Computed values

At the PET-MAD-S 1.6 (machine-learned potential) level, ordered Si3.5Ge1.5C2 in R3m shows a wavenumber of the lowest-lying optical phonon at the Brillouin zone centre (negative if imaginary) of 62.84 cm⁻¹.
Experimentally, BaO3Ti (P4mm) has a band gap of 3.1 eV (undoped, approximate). At the GW (G0W0 from LDA) level, rhombohedral BaO3Ti (under 12 GPa) shows a computed energy gap of 3.50 eV.
According to MACE-MPA-0 (machine-learned potential), an atomically thin sheet of Cl2Co (remark: without LO-TO splitting) has a top zone-centre optical mode of 215 cm⁻¹.
According to MACE-MPA-0 (machine-learned potential), YSc2N3 in Immm (at 6 GPa) has a V/N of 12.3 Å³/atom.
At the DFT-PBE level, TaVB2 in R-3m (on the lattice of TaVC2) shows a computed energy gap of 0.00 eV.
At the RPBE level, GaMg3P in Pm-3m shows a Poisson's ratio ν_H in the Hill approximation of 0.300, a polycrystalline P-wave velocity of 5.169 km s⁻¹, a transverse elastic wave velocity in the polycrystal of 2.762 km s⁻¹ and a θ_D from elastic constants of 318.3 K.
At the DFT-PBEsol level, Co2Ni2GeSi3 in Pm (+3% biaxial strain in the (001) plane) shows a density of electronic states g(E) within roughly 0.2 eV on either side of the Fermi level of 0.396 states/eV per atom.
According to DFT-PBE, BaHfS3 in Pm-3m has an enthalpy of formation of -1.83 eV/atom.
According to DFT-PBE, rock-salt CHf ((110) biaxial strain, ε = -3%) (remark: without LO-TO splitting) has a top zone-centre optical mode of 528 cm⁻¹.
According to DFT-PBEsol, ordered Sn0.75Ge0.25 in C2/c ((001) biaxial strain, ε = -2.4%) has a V/N of 24.2 Å³/atom.
In experiments on CSi (3-layer polytype, F-43m), the highest zone-centre phonon is 795 cm⁻¹ (Raman). At the vdW-DF2 level, CSi in P6_3/mmc (remark: without LO-TO splitting) shows a top zone-centre optical mode of 957 cm⁻¹.
According to PBE+D3(BJ), an atomically thin sheet of BiS3Sc has a lattice constant a of 3.647 Å, a length of lattice vector b of 13.98 Å, a mean NN distance of 2.545 Å and a vertical height h between the lowest and highest atoms of 6.955 Å.
According to DFT-PBE, Mg2O3Zn in P-3m1 has a wavenumber of the lowest-lying optical phonon at the Brillouin zone centre (negative if imaginary) of 132.8 cm⁻¹.
According to WC, α′-Ag3In in Pm-3m has an enthalpy of formation of -0.04 eV/atom.
Experiment gives W (Im-3m) a volume of 15.85 Å³/atom (298 K, diffraction). At the DFT-PBE level, body-centered cubic W shows a V/N of 16.1 Å³/atom.
According to r2SCAN+D3(BJ)-ATM, S5SeW3 in Cm ((001) biaxial strain, ε = +3%) (remark: doubtful) has a static dielectric constant ε_0 of 11.5.